Relaxed structures from a DFT study of Pd on Ge's site in GeO2 (P3121)

They can include metastable forms and reference structures, such as a clean host or a free molecule. Learned potentials proposed many of the starting structures, and made any amorphous part.

A periodic cell (Ge23O48Pd, net moment 2 μB), relaxed in HSE06 with forces of up to 0.15 eV/Å left:
72
Lattice="-4.9875 -8.6387 0 -9.9751 0 0 0 0 -11.3487" pbc="T T T"
Ge -11.09 -1.982 -11.334
O -6.548 -0.251 -10.992
O -9.281 -4.767 -10.836
O -4.257 -4.795 -10.807
O -1.72 -0.432 -10.842
O -13.98 -7.62 -10.257
O -8.726 -7.346 -9.999
O -11.289 -3.056 -9.973
O -6.22 -2.913 -10.028
Ge -7.687 -8.63 -9.472
Ge -10.264 -4.362 -9.458
Ge -5.262 -4.274 -9.486
Pd -7.652 -0.124 -9.458
O -6.311 -5.553 -8.952
O -3.708 -1.309 -8.968
O -11.256 -5.69 -8.917
O -9.037 -0.975 -8.505
O -11.398 -8.423 -8.05
O -6.752 -8.172 -8.08
O -9.244 -3.864 -8.136
O -4.284 -3.869 -8.102
Ge -11.026 -6.774 -7.563
Ge -6.12 -6.632 -7.593
Ge -3.63 -2.349 -7.581
Ge -8.705 -2.359 -7.461
O -9.367 -6.846 -7.075
O -4.455 -6.837 -7.137
O -7.026 -2.6 -7.076
O -2.007 -2.613 -7.014
O -11.922 -6.167 -6.197
O -6.921 -6.004 -6.173
O -4.51 -1.683 -6.233
O -9.49 -1.895 -5.985
Ge -13.587 -6.29 -5.716
Ge -8.567 -6.225 -5.662
Ge -6.145 -1.949 -5.717
Ge -1.198 -2.005 -5.595
O -4.18 -4.737 -5.178
O -6.812 -0.443 -5.173
O -9.239 -4.716 -5.136
O -1.76 -0.427 -5.149
O -13.801 -7.368 -4.364
O -8.756 -7.318 -4.32
O -6.229 -3.019 -4.349
O -11.334 -3.077 -4.235
Ge -7.743 -8.621 -3.794
Ge -5.204 -4.318 -3.83
Ge -7.785 -0.009 -3.795
Ge -10.222 -4.325 -3.748
O -6.285 -5.581 -3.323
O -3.74 -1.321 -3.298
O -11.237 -5.634 -3.24
O -8.816 -1.273 -3.197
O -11.752 -8.228 -2.449
O -6.774 -8.19 -2.419
O -9.194 -3.907 -2.404
O -4.221 -3.914 -2.447
Ge -11.138 -6.71 -1.877
Ge -6.153 -6.639 -1.948
Ge -8.593 -2.369 -1.862
Ge -3.544 -2.4 -1.947
O -4.492 -6.827 -1.51
O -9.493 -6.953 -1.375
O -1.906 -2.608 -1.409
O -6.924 -2.542 -1.41
O -6.999 -6.006 -0.561
O -4.364 -1.751 -0.554
O -12.002 -6.058 -0.511
O -9.411 -1.813 -0.422
Ge -6.019 -1.877 -0.078
Ge -8.627 -6.284 -0.022
Ge -3.681 -6.333 -0.048

A periodic cell (Ge23O48Pd, charge -1, net moment 1 μB), relaxed in HSE06:
72
Lattice="-4.9875 -8.6387 0 -9.9751 0 0 0 0 -11.3487" pbc="T T T"
Ge -13.61 -6.341 -11.282
Ge -10.98 -2.009 -11.272
O -6.414 -0.178 -11.053
O -9.214 -4.77 -10.756
O -4.274 -4.764 -10.826
O -1.612 -0.455 -10.802
O -6.192 -2.846 -10.07
O -13.86 -7.456 -10.013
O -8.676 -7.388 -10.044
O -11.264 -3.128 -9.972
Pd -7.772 -0.475 -9.664
Ge -5.273 -4.233 -9.513
Ge -2.652 -0.011 -9.478
Ge -10.26 -4.434 -9.394
O -11.283 -5.768 -8.976
O -3.655 -1.333 -8.984
O -6.349 -5.485 -8.949
O -9.203 -1.211 -8.59
O -11.619 -8.537 -8.097
O -6.781 -8.137 -8.068
O -4.301 -3.856 -8.108
O -9.325 -3.989 -7.994
Ge -11.171 -6.936 -7.667
Ge -6.192 -6.578 -7.593
Ge -3.651 -2.341 -7.572
Ge -8.778 -2.414 -7.441
O -9.51 -6.957 -7.089
O -4.569 -6.835 -7.065
O -7.09 -2.661 -7.037
O -2.05 -2.612 -6.947
O -11.979 -6.195 -6.281
O -4.564 -1.639 -6.268
O -7.073 -5.96 -6.219
O -9.499 -1.936 -5.922
Ge -3.634 -6.274 -5.724
Ge -8.718 -6.244 -5.725
Ge -6.192 -1.934 -5.739
Ge -1.21 -1.978 -5.559
O -4.161 -4.7 -5.194
O -6.851 -0.435 -5.17
O -9.333 -4.729 -5.136
O -1.738 -0.379 -5.141
O -13.793 -7.315 -4.328
O -8.796 -7.311 -4.339
O -6.185 -2.974 -4.335
O -11.35 -3.024 -4.171
Ge -12.766 -8.603 -3.778
Ge -7.726 -8.554 -3.793
Ge -5.138 -4.258 -3.821
Ge -10.232 -4.285 -3.712
O -6.192 -5.525 -3.277
O -3.67 -1.283 -3.274
O -11.246 -5.577 -3.179
O -8.802 -1.209 -3.125
O -11.689 -8.19 -2.479
O -4.085 -3.886 -2.481
O -6.749 -8.114 -2.429
O -9.141 -3.862 -2.412
Ge -6.075 -6.599 -1.912
Ge -3.413 -2.381 -1.946
Ge -11.127 -6.684 -1.835
Ge -8.503 -2.349 -1.84
O -9.459 -6.885 -1.386
O -4.448 -6.871 -1.409
O -1.768 -2.565 -1.402
O -6.821 -2.524 -1.445
O -6.967 -5.959 -0.557
O -11.99 -6.003 -0.497
O -4.24 -1.773 -0.547
O -9.285 -1.824 -0.347
Ge -5.92 -1.78 -0.118
Ge -8.588 -6.269 -0.013

A periodic cell (Ge23O48Pd, charge -2), relaxed in HSE06:
72
Lattice="-4.9875 -8.6387 0 -9.9751 0 0 0 0 -11.3487" pbc="T T T"
Ge -11.121 -2.041 -11.315
Ge -6.032 -1.658 -11.341
O -6.323 -0.007 -11.008
O -1.767 -0.489 -10.859
O -9.272 -4.778 -10.806
O -4.279 -4.849 -10.796
O -14.13 -7.829 -10.569
O -8.648 -7.32 -9.962
O -11.321 -3.125 -9.967
O -6.2 -2.851 -10.037
Pd -12.656 -8.623 -9.465
Ge -7.643 -8.632 -9.453
Ge -5.272 -4.224 -9.523
Ge -10.238 -4.377 -9.398
O -11.182 -5.725 -8.855
O -6.352 -5.479 -8.948
O -3.628 -1.323 -8.932
O -9.075 -0.754 -8.272
O -9.21 -3.752 -8.157
O -6.726 -8.131 -8.071
O -4.284 -3.859 -8.12
O -11.245 -8.601 -7.999
Ge -10.988 -6.964 -7.599
Ge -6.116 -6.574 -7.613
Ge -3.605 -2.369 -7.557
Ge -8.688 -2.203 -7.493
O -4.447 -6.724 -7.183
O -9.315 -6.834 -7.078
O -7.032 -2.631 -7.059
O -1.998 -2.689 -6.965
O -11.873 -6.26 -6.22
O -6.896 -5.995 -6.157
O -4.466 -1.708 -6.197
O -9.442 -2.034 -5.903
Ge -13.534 -6.309 -5.756
Ge -6.138 -1.927 -5.762
Ge -8.547 -6.243 -5.659
Ge -11.119 -2.1 -5.56
O -4.108 -4.764 -5.153
O -9.223 -4.767 -5.066
O -1.728 -0.52 -5.122
O -6.777 -0.446 -5.129
O -13.823 -7.416 -4.43
O -6.196 -3.007 -4.386
O -8.718 -7.375 -4.342
O -11.326 -3.154 -4.185
Ge -5.2 -4.321 -3.867
Ge -7.802 -0.021 -3.793
Ge -2.728 -0.031 -3.792
Ge -10.196 -4.385 -3.674
O -6.346 -5.546 -3.382
O -11.192 -5.695 -3.158
O -8.835 -1.273 -3.169
O -3.743 -1.321 -3.25
O -4.254 -3.914 -2.464
O -11.787 -8.243 -2.438
O -6.736 -8.18 -2.443
O -9.121 -3.913 -2.384
Ge -6.159 -6.601 -2.002
Ge -3.584 -2.422 -1.904
Ge -11.162 -6.774 -1.766
Ge -8.567 -2.356 -1.82
O -4.479 -6.645 -1.662
O -1.933 -2.657 -1.402
O -9.483 -6.962 -1.347
O -6.91 -2.425 -1.338
O -7.006 -6.001 -0.599
O -12.065 -6.019 -0.501
O -4.357 -1.788 -0.505
O -9.457 -1.878 -0.413
Ge -3.752 -6.419 -0.064
Ge -8.616 -6.287 0

A periodic cell (Ge23O48Pd, charge -3, net moment 1 μB), relaxed in HSE06 with forces of up to 0.25 eV/Å left:
72
Lattice="-4.9875 -8.6387 0 -9.9751 0 0 0 0 -11.3487" pbc="T T T"
Ge -13.58 -6.355 -11.234
Ge -6.141 -1.775 -11.237
O -9.226 -4.678 -10.859
O -4.245 -4.742 -10.896
O -1.763 -0.376 -10.908
O -6.585 -0.233 -10.701
O -8.707 -7.289 -10.022
O -11.21 -2.969 -10.002
O -6.24 -3.022 -10
O -13.829 -7.283 -9.845
Ge -7.716 -8.622 -9.516
Ge -5.201 -4.31 -9.519
Ge -10.16 -4.242 -9.418
O -8.825 -1.547 -9.101
O -11.279 -5.477 -8.989
O -3.726 -1.291 -8.977
O -6.25 -5.579 -8.938
Pd -12.62 -8.54 -8.819
O -6.716 -8.22 -8.158
O -4.196 -3.897 -8.155
O -9.136 -3.986 -8.065
Ge -11.323 -6.808 -7.816
Ge -6.138 -6.679 -7.601
Ge -8.344 -2.411 -7.638
Ge -3.618 -2.357 -7.592
O -6.842 -1.223 -7.6
O -9.64 -6.99 -7.182
O -1.978 -2.594 -7.075
O -4.549 -6.936 -6.971
O -7.2 -3.268 -6.509
O -7.097 -6.177 -6.251
O -12 -6.027 -6.312
O -9.398 -1.682 -6.315
O -4.5 -1.782 -6.23
Ge -6.241 -1.922 -5.894
Ge -8.775 -6.35 -5.831
Ge -10.994 -1.937 -5.772
Ge -3.612 -6.225 -5.68
O -9.316 -4.829 -5.196
O -4.254 -4.691 -5.183
O -6.672 -0.35 -5.163
O -1.704 -0.427 -5.204
O -8.811 -7.404 -4.424
O -11.163 -2.973 -4.358
O -13.683 -7.273 -4.282
O -6.075 -2.736 -4.231
Ge -7.695 -8.607 -3.86
Ge -12.651 -8.605 -3.822
Ge -10.195 -4.303 -3.81
Ge -5.206 -4.146 -3.819
O -6.207 -5.471 -3.26
O -8.692 -1.27 -3.31
O -11.249 -5.555 -3.22
O -3.681 -1.239 -3.211
O -6.691 -8.088 -2.531
O -9.148 -3.864 -2.479
O -4.143 -3.861 -2.456
O -11.711 -8.183 -2.409
Ge -11.128 -6.649 -1.86
Ge -6.052 -6.586 -1.932
Ge -8.545 -2.318 -1.926
Ge -3.605 -2.327 -1.853
O -9.458 -6.846 -1.405
O -1.957 -2.572 -1.355
O -4.456 -6.9 -1.349
O -6.95 -2.507 -1.298
O -6.966 -5.985 -0.568
O -9.469 -1.62 -0.639
O -11.974 -6.009 -0.503
O -4.473 -1.704 -0.496
Ge -8.601 -6.203 -0.029
Ge -11.042 -1.908 -0.004

A periodic cell (Ge23O48Pd, charge -4), relaxed in HSE06:
72
Lattice="-4.9875 -8.6387 0 -9.9751 0 0 0 0 -11.3487" pbc="T T T"
Ge -8.493 -6.405 -11.282
O -2.038 -0.428 -11.256
Ge -3.712 -6.256 -11.16
Ge -10.939 -1.841 -11.17
O -4.342 -4.608 -10.93
O -9.179 -4.882 -10.801
O -11.34 -3.301 -10.225
O -6.189 -2.604 -10.095
O -8.311 -7.316 -9.85
O -4.164 -7.109 -9.781
Ge -5.269 -4.005 -9.589
Ge -10.228 -4.397 -9.49
O -10.493 -0.965 -9.512
Ge -2.152 -0.026 -9.496
O -11.236 -5.671 -8.877
O -6.369 -5.204 -8.942
O -3.343 -1.213 -8.908
Pd -8.699 -0.277 -8.87
O -9.226 -3.808 -8.201
O -4.25 -3.716 -8.2
O -11.842 -8.394 -8.143
O -6.703 -7.918 -7.936
Ge -8.572 -2.232 -7.666
Ge -11.205 -6.909 -7.644
Ge -6.172 -6.327 -7.624
Ge -3.487 -2.283 -7.588
O -9.536 -7.018 -7.071
O -4.553 -6.556 -7.037
O -6.96 -2.779 -7.044
O -1.985 -2.825 -6.894
O -4.456 -1.635 -6.273
O -11.926 -6.177 -6.186
O -7.105 -5.798 -6.232
O -9.367 -2.093 -6.038
Ge -6.096 -1.981 -5.792
Ge -8.693 -6.316 -5.736
Ge -13.56 -6.215 -5.662
Ge -11 -2.253 -5.552
O -6.855 -0.496 -5.293
O -1.603 -0.646 -5.165
O -4.046 -4.645 -5.084
O -9.433 -4.94 -5.008
O -8.611 -7.465 -4.426
O -13.787 -7.381 -4.374
O -6.082 -2.929 -4.314
O -11.271 -3.246 -4.138
Ge -7.761 -0.057 -3.874
Ge -2.579 -0.071 -3.856
Ge -5.062 -4.205 -3.739
Ge -10.287 -4.575 -3.516
O -6.091 -5.526 -3.286
O -8.804 -1.309 -3.252
O -3.584 -1.324 -3.226
O -11.197 -5.848 -2.843
O -11.601 -8.368 -2.647
O -6.525 -8.155 -2.591
O -9.067 -3.968 -2.412
O -4.03 -3.872 -2.402
Ge -6.011 -6.639 -1.938
Ge -8.553 -2.396 -1.891
Ge -3.329 -2.369 -1.833
O -6.871 -2.529 -1.465
Ge -11.162 -7.163 -1.434
O -1.688 -2.563 -1.382
O -4.418 -6.882 -1.33
O -9.413 -7.099 -1.236
O -6.961 -5.973 -0.657
O -4.322 -1.788 -0.554
O -9.288 -1.783 -0.45
O -12.042 -6.083 -0.358
Ge -6.014 -1.609 -0.213
O -11.424 -8.593 -0.112

A periodic cell (Ge23O48Pd), relaxed in HSE06 with forces of up to 0.11 eV/Å left:
72
Lattice="-4.9875 -8.6387 0 -9.9751 0 0 0 0 -11.3487" pbc="T T T"
Ge -11.024 -2.03 -11.267
O -6.672 -0.194 -11.021
O -4.243 -4.671 -10.884
O -9.15 -4.756 -10.765
O -1.609 -0.472 -10.752
O -8.725 -7.404 -10.064
O -13.529 -7.154 -9.985
O -11.234 -3.151 -9.952
O -6.184 -2.865 -10.015
Pd -7.987 -0.298 -9.625
Ge -5.239 -4.249 -9.517
Ge -2.709 -0.025 -9.479
Ge -10.221 -4.465 -9.417
O -11.24 -5.825 -9.064
O -6.294 -5.533 -8.994
O -3.732 -1.326 -8.969
O -8.917 -1.664 -8.772
O -11.897 -8.501 -8.091
O -6.76 -8.169 -8.109
O -4.256 -3.897 -8.118
O -9.333 -4.167 -7.936
Ge -11.257 -6.897 -7.692
Ge -6.217 -6.6 -7.61
Ge -3.654 -2.364 -7.575
Ge -8.69 -2.651 -7.355
O -9.633 -7.084 -7.058
O -4.616 -6.878 -7.026
O -2.029 -2.584 -7.001
O -7.024 -2.819 -6.914
O -12.052 -6.111 -6.346
O -7.159 -5.98 -6.294
O -4.551 -1.682 -6.25
O -9.495 -1.868 -6.029
Ge -8.782 -6.285 -5.759
Ge -3.678 -6.253 -5.711
Ge -6.154 -1.976 -5.658
Ge -1.202 -1.94 -5.613
O -9.313 -4.716 -5.205
O -4.211 -4.687 -5.164
O -6.836 -0.448 -5.197
O -1.744 -0.354 -5.17
O -13.749 -7.294 -4.314
O -8.796 -7.303 -4.336
O -11.324 -2.988 -4.227
O -6.177 -2.945 -4.215
Ge -12.729 -8.597 -3.791
Ge -7.722 -8.555 -3.802
Ge -10.22 -4.259 -3.787
Ge -5.148 -4.263 -3.756
O -11.199 -5.607 -3.33
O -3.685 -1.273 -3.282
O -6.182 -5.558 -3.249
O -8.78 -1.2 -3.157
O -11.653 -8.185 -2.483
O -6.726 -8.151 -2.434
O -4.122 -3.866 -2.405
O -9.194 -3.841 -2.434
Ge -11.049 -6.649 -1.949
Ge -6.055 -6.645 -1.898
Ge -8.554 -2.331 -1.855
Ge -3.51 -2.318 -1.903
O -9.411 -6.867 -1.423
O -4.419 -6.909 -1.378
O -1.877 -2.562 -1.355
O -6.896 -2.545 -1.385
O -11.901 -5.872 -0.648
O -4.379 -1.625 -0.554
O -6.918 -6.018 -0.521
O -9.351 -1.767 -0.382
Ge -13.502 -6.17 -0.066
Ge -6.031 -1.804 -0.052
Ge -8.562 -6.272 -0.024

A periodic cell (Ge23O48Pd, charge +4, net moment 2 μB), relaxed in HSE06 with forces of up to 0.27 eV/Å left:
72
Lattice="-4.9875 -8.6387 0 -9.9751 0 0 0 0 -11.3487" pbc="T T T"
Ge -11.08 -1.996 -11.284
O -6.35 -0.498 -11.073
O -4.163 -4.605 -10.85
O -9.324 -4.716 -10.845
O -1.843 -0.492 -10.798
O -6.278 -3.019 -10.06
O -8.864 -7.33 -10.001
O -11.263 -3.021 -9.884
O -13.332 -8.343 -9.579
Ge -7.779 -8.574 -9.463
Ge -5.263 -4.348 -9.518
Ge -10.275 -4.372 -9.438
Pd -6.121 -0.198 -9.297
O -9.125 -0.453 -9.082
O -6.204 -5.712 -9.043
O -11.24 -5.745 -8.9
O -4.106 -1.058 -8.897
O -6.799 -8.203 -8.077
O -9.193 -4.075 -8.091
O -4.342 -3.843 -8.139
O -11.507 -8.226 -7.647
Ge -6.073 -6.687 -7.601
Ge -3.817 -2.301 -7.586
Ge -11.004 -6.489 -7.351
O -2.146 -2.441 -7.172
O -4.414 -6.88 -7.116
O -9.36 -6.793 -6.956
Ge -8.727 -3.253 -6.672
O -7.054 -2.88 -6.7
O -6.843 -5.963 -6.195
O -9.608 -1.856 -6.197
O -4.619 -1.63 -6.211
O -11.978 -5.858 -6.104
Ge -3.659 -6.234 -5.683
Ge -1.317 -1.888 -5.745
Ge -8.432 -6.253 -5.606
Ge -6.148 -1.979 -5.486
O -9.086 -4.537 -5.298
O -1.799 -0.325 -5.193
O -4.276 -4.696 -5.138
O -6.847 -0.445 -5.113
O -11.409 -3.045 -4.422
O -13.801 -7.277 -4.307
O -8.689 -7.224 -4.207
O -6.093 -2.932 -4.028
Ge -10.269 -4.208 -3.86
Ge -12.819 -8.601 -3.757
Ge -7.733 -8.629 -3.775
Ge -5.253 -4.409 -3.753
O -11.05 -5.708 -3.55
O -3.702 -1.4 -3.357
O -6.358 -5.622 -3.243
O -8.858 -1.26 -3.226
O -9.288 -3.873 -2.488
O -6.786 -8.291 -2.359
O -11.79 -8.166 -2.421
O -4.082 -4.105 -2.303
Ge -11.055 -6.64 -2.07
Ge -3.434 -2.395 -1.976
Ge -6.246 -6.724 -1.879
Ge -8.694 -2.349 -1.885
O -7.025 -2.713 -1.499
O -9.516 -6.965 -1.364
O -4.562 -6.804 -1.421
O -1.839 -2.657 -1.395
O -11.982 -5.713 -0.891
Ge -3.689 -5.41 -0.93
O -4.37 -1.91 -0.611
O -7.039 -6.025 -0.504
O -9.424 -1.757 -0.416
Ge -6.015 -2.222 -0.228
Ge -8.69 -6.237 -0.02

A periodic cell (Ge23O48Pd, charge +1, net moment 3 μB), relaxed in HSE06:
72
Lattice="-4.9875 -8.6387 0 -9.9751 0 0 0 0 -11.3487" pbc="T T T"
Ge -11.091 -1.981 -11.347
O -9.263 -4.764 -10.841
O -4.229 -4.799 -10.775
O -1.701 -0.429 -10.836
O -6.404 -0.253 -10.843
O -13.899 -7.718 -10.462
O -8.709 -7.341 -9.976
O -11.274 -3.042 -9.97
O -6.232 -2.949 -10.011
Ge -10.245 -4.346 -9.472
Ge -5.258 -4.293 -9.455
Pd -7.636 -0.007 -9.465
Ge -2.689 -0.001 -9.466
O -6.287 -5.598 -8.959
O -3.714 -1.306 -8.957
O -11.225 -5.685 -8.916
O -8.913 -0.923 -8.461
O -9.212 -3.841 -8.154
O -11.39 -8.387 -8.089
O -6.693 -8.209 -8.093
O -4.278 -3.876 -8.084
Ge -6.105 -6.659 -7.581
Ge -3.618 -2.354 -7.573
Ge -10.987 -6.717 -7.533
Ge -8.664 -2.38 -7.422
O -4.424 -6.836 -7.152
O -9.34 -6.859 -7.058
O -6.988 -2.577 -7.057
O -1.991 -2.626 -7.022
O -11.911 -6.158 -6.183
O -6.898 -6.019 -6.168
O -4.483 -1.673 -6.223
O -9.492 -1.839 -6.012
Ge -13.584 -6.284 -5.711
Ge -6.107 -1.94 -5.678
Ge -8.54 -6.227 -5.638
Ge -1.201 -1.995 -5.604
O -9.216 -4.704 -5.155
O -4.179 -4.736 -5.17
O -6.777 -0.425 -5.163
O -1.783 -0.426 -5.162
O -13.792 -7.371 -4.37
O -8.754 -7.312 -4.296
O -6.219 -3.015 -4.324
O -11.303 -3.06 -4.238
Ge -7.754 -8.638 -3.792
Ge -10.192 -4.309 -3.759
Ge -5.203 -4.329 -3.819
Ge -7.771 -0.001 -3.79
O -11.206 -5.625 -3.256
O -6.311 -5.58 -3.34
O -3.759 -1.331 -3.293
O -8.8 -1.274 -3.211
O -11.769 -8.213 -2.415
O -6.776 -8.211 -2.42
O -9.168 -3.905 -2.407
O -4.229 -3.932 -2.422
Ge -6.187 -6.646 -1.974
Ge -11.096 -6.699 -1.901
Ge -8.593 -2.358 -1.867
Ge -3.549 -2.409 -1.945
O -4.505 -6.807 -1.563
O -9.473 -6.966 -1.359
O -1.909 -2.621 -1.411
O -6.921 -2.487 -1.395
O -6.98 -6.017 -0.556
O -11.976 -6.062 -0.522
O -4.351 -1.768 -0.53
O -9.409 -1.806 -0.425
Ge -3.677 -6.261 -0.154
Ge -8.607 -6.288 -0.007
Ge -5.995 -1.921 -0.05

A periodic cell (Ge23O48Pd, charge +4, net moment 2 μB), relaxed in DD-RSH-CAM with forces of up to 0.15 eV/Å left:
72
Lattice="-4.9875 -8.6387 0 -9.9751 0 0 0 0 -11.3487" pbc="T T T"
Ge -11.077 -2.034 -11.262
O -6.276 -0.424 -11.266
O -4.213 -4.556 -10.885
O -9.318 -4.819 -10.767
O -1.795 -0.546 -10.758
O -8.881 -7.461 -10.066
O -6.241 -2.939 -10.077
O -11.19 -3.055 -9.882
O -13.261 -8.285 -9.638
Ge -7.744 -8.618 -9.462
Ge -5.249 -4.266 -9.533
Ge -10.242 -4.39 -9.398
Pd -6.076 -0.043 -9.422
O -9 -0.381 -9.092
O -6.177 -5.608 -9.037
O -11.215 -5.735 -8.857
O -3.97 -1.094 -8.863
O -4.335 -3.783 -8.173
O -6.789 -8.101 -8.138
O -9.213 -4.089 -8.041
O -11.32 -8.251 -7.611
Ge -6.09 -6.613 -7.643
Ge -3.784 -2.284 -7.577
Ge -11.044 -6.459 -7.323
O -4.472 -6.823 -7.104
O -2.159 -2.466 -7.089
O -9.435 -6.79 -6.896
Ge -8.727 -3.296 -6.63
O -7.078 -2.927 -6.615
O -6.912 -5.955 -6.262
O -9.617 -1.931 -6.17
O -4.655 -1.665 -6.242
O -12.055 -5.908 -6.109
Ge -3.714 -6.257 -5.668
Ge -1.301 -1.932 -5.71
Ge -8.447 -6.268 -5.609
Ge -6.147 -1.995 -5.481
O -9.093 -4.577 -5.285
O -1.769 -0.383 -5.169
O -4.295 -4.754 -5.073
O -6.882 -0.514 -5.082
O -13.825 -7.348 -4.359
O -11.368 -3.08 -4.409
O -8.607 -7.244 -4.231
O -6.016 -2.909 -4.023
Ge -10.251 -4.242 -3.867
Ge -12.844 -8.629 -3.771
Ge -7.681 -8.635 -3.78
Ge -5.246 -4.389 -3.717
O -11.005 -5.726 -3.551
O -3.615 -1.393 -3.337
O -6.352 -5.568 -3.196
O -8.852 -1.26 -3.188
O -11.851 -8.119 -2.468
O -9.298 -3.863 -2.516
O -6.76 -8.244 -2.39
O -4.09 -4.066 -2.294
Ge -11.11 -6.635 -2.085
Ge -3.449 -2.375 -1.964
Ge -6.266 -6.694 -1.877
Ge -8.713 -2.371 -1.897
O -7.075 -2.727 -1.476
O -4.609 -6.715 -1.411
O -9.605 -6.943 -1.345
O -1.91 -2.672 -1.315
O -12.045 -5.7 -0.955
Ge -3.721 -5.351 -0.945
O -4.442 -1.878 -0.672
O -7.113 -6.102 -0.516
O -9.457 -1.825 -0.445
Ge -6.056 -2.204 -0.256
Ge -8.733 -6.307 -0.015

A periodic cell (Ge23O48Pd, charge +3, net moment 3 μB), relaxed in DD-RSH-CAM with forces of up to 0.38 eV/Å left:
72
Lattice="-4.9875 -8.6387 0 -9.9751 0 0 0 0 -11.3487" pbc="T T T"
O -6.335 -0.422 -11.26
Ge -11.09 -2.057 -11.24
O -4.199 -4.607 -10.873
O -9.306 -4.806 -10.749
O -1.807 -0.568 -10.737
O -8.85 -7.439 -10.07
O -6.255 -2.97 -10.102
O -11.214 -3.103 -9.887
O -13.463 -8.373 -9.582
Ge -5.246 -4.268 -9.542
Ge -7.755 -8.613 -9.446
Ge -10.247 -4.423 -9.364
Pd -6.179 -0.048 -9.429
O -6.182 -5.597 -9.021
O -9.095 -0.53 -9.004
O -3.972 -1.091 -8.858
O -11.194 -5.762 -8.835
O -4.325 -3.772 -8.192
O -6.789 -8.091 -8.129
O -9.173 -3.99 -8.082
O -11.414 -8.312 -7.645
Ge -6.087 -6.604 -7.628
Ge -3.776 -2.276 -7.589
Ge -11.065 -6.668 -7.358
O -4.471 -6.812 -7.105
O -2.136 -2.442 -7.119
O -9.395 -6.691 -6.953
Ge -8.716 -3.274 -6.632
O -7.064 -2.918 -6.601
O -6.887 -5.952 -6.229
O -4.591 -1.721 -6.193
O -12.001 -5.954 -6.124
O -9.61 -1.923 -6.127
Ge -3.655 -6.27 -5.694
Ge -1.306 -1.929 -5.718
Ge -8.453 -6.249 -5.635
Ge -6.121 -1.975 -5.493
O -9.075 -4.544 -5.283
O -1.776 -0.386 -5.164
O -4.25 -4.77 -5.081
O -6.846 -0.508 -5.046
O -13.811 -7.348 -4.37
O -11.39 -3.086 -4.424
O -8.616 -7.234 -4.255
O -5.978 -2.904 -4.037
Ge -10.25 -4.229 -3.886
Ge -12.83 -8.615 -3.762
Ge -7.694 -8.618 -3.786
Ge -5.223 -4.391 -3.749
O -10.978 -5.722 -3.557
O -3.628 -1.365 -3.312
O -6.346 -5.546 -3.207
O -8.859 -1.221 -3.162
O -11.832 -8.097 -2.465
O -9.314 -3.833 -2.527
O -6.769 -8.218 -2.4
O -4.079 -4.069 -2.305
Ge -11.085 -6.617 -2.083
Ge -3.458 -2.371 -1.955
Ge -6.261 -6.673 -1.892
Ge -8.721 -2.353 -1.888
O -7.082 -2.705 -1.484
O -9.576 -6.905 -1.351
O -4.597 -6.705 -1.448
O -1.912 -2.659 -1.319
O -12.031 -5.677 -0.973
Ge -3.711 -5.345 -0.958
O -4.45 -1.921 -0.656
O -7.093 -6.076 -0.524
O -9.474 -1.833 -0.434
Ge -6.086 -2.157 -0.246
Ge -8.714 -6.285 -0.002

A periodic cell (Ge23O48Pd, charge +1, net moment 1 μB), relaxed in DD-RSH-CAM with forces of up to 0.17 eV/Å left:
72
Lattice="-4.9875 -8.6387 0 -9.9751 0 0 0 0 -11.3487" pbc="T T T"
Ge -11.149 -2.047 -11.341
Ge -6.086 -1.853 -11.316
O -9.263 -4.838 -10.803
O -4.273 -4.813 -10.757
O -1.715 -0.522 -10.786
O -6.514 -0.234 -10.803
O -14.007 -7.61 -10.564
O -8.628 -7.361 -9.989
O -11.278 -3.158 -10.024
O -6.238 -2.955 -9.997
Ge -10.252 -4.413 -9.47
Ge -5.268 -4.261 -9.448
Ge -2.652 -0.008 -9.446
Pd -12.58 -8.247 -9.344
O -11.153 -5.761 -8.863
O -6.238 -5.562 -8.904
O -3.656 -1.277 -8.9
O -8.822 -1.025 -8.594
O -9.235 -3.83 -8.196
O -6.625 -8.169 -8.136
O -4.257 -3.837 -8.134
O -11.365 -8.381 -7.953
Ge -6.066 -6.649 -7.576
Ge -3.622 -2.349 -7.567
Ge -10.917 -6.778 -7.461
Ge -8.642 -2.433 -7.445
O -4.391 -6.825 -7.168
O -9.285 -6.796 -6.992
O -7.019 -2.634 -7.002
O -2.032 -2.64 -6.991
O -11.89 -6.146 -6.189
O -6.842 -6.077 -6.155
O -9.541 -1.777 -6.163
O -4.515 -1.716 -6.244
Ge -13.536 -6.304 -5.729
Ge -6.11 -1.961 -5.686
Ge -8.461 -6.231 -5.597
Ge -1.188 -2.015 -5.635
O -4.169 -4.81 -5.14
O -9.103 -4.724 -5.088
O -6.768 -0.491 -5.119
O -1.8 -0.501 -5.137
O -13.747 -7.418 -4.44
O -6.161 -3.041 -4.36
O -8.685 -7.34 -4.307
O -11.187 -3.078 -4.294
Ge -10.121 -4.308 -3.756
Ge -5.193 -4.347 -3.835
Ge -7.756 -0.013 -3.797
Ge -2.762 -0.043 -3.793
O -6.323 -5.554 -3.354
O -11.114 -5.607 -3.248
O -8.76 -1.259 -3.182
O -3.76 -1.319 -3.245
O -6.771 -8.196 -2.467
O -11.787 -8.147 -2.46
O -9.17 -3.852 -2.401
O -4.267 -3.905 -2.439
Ge -6.24 -6.637 -2.03
Ge -11.102 -6.68 -1.917
Ge -3.646 -2.39 -1.906
Ge -8.617 -2.328 -1.843
O -4.565 -6.745 -1.641
O -2.031 -2.617 -1.367
O -9.537 -6.974 -1.299
O -6.997 -2.441 -1.296
O -7.031 -6.057 -0.621
O -12.049 -6.03 -0.61
O -9.514 -1.812 -0.468
O -4.472 -1.769 -0.53
Ge -3.737 -6.147 -0.298
Ge -8.613 -6.324 -0.003
